* zinc-blende cuprous iodide: r²SCAN C33 55.9 GPa, C44 22.8 GPa, C66 22.8 GPa; vs observed: C44 18.2 GPa (sphalerite)
* wurtz-stannite AgCd2GaS4, on the r2SCAN structure: G0W0@r2SCAN calculated Eg 2.48 eV; vs observed: band gap 2.28 eV (single crystal, 297 K, optical absorption edge)
* fluorite-type LaH2 (Fm-3m): MS2 formation energy per atom -0.74 eV per atom; vs observed: formation enthalpy -49.6 kcal/mol (from dissociation pressures)
* CuSiO3·H2O dioptase: DFT-LDA C33 182 GPa, C44 41.3 GPa, C66 42.9 GPa
* AlC3Ta4 MAX phase: r2SCANh (remark: without LO-TO splitting) ω_max(Γ) 722 cm^-1; vs observed: highest zone-centre phonon 685 cm⁻¹ (α, highest Raman-active mode, E1g, Raman spectroscopy)
* chalcopyrite copper iron disulfide: LAK lattice parameter a 5.368 Å, unit-cell edge length c 10.642 Å; vs observed: a = 5.289, c = 10.423 Å (chalcopyrite)
* NaO5V2 (Pmmn): r2SCAN+D3 (remark: in its own antiferromagnetic order) total magnetic moment per atom 0.00 μB/atom
* L21 MnNi2Sn: DFT-LDA V/N 12.7 A^3/atom; vs observed: volume 13.85 Å³/atom (diffraction)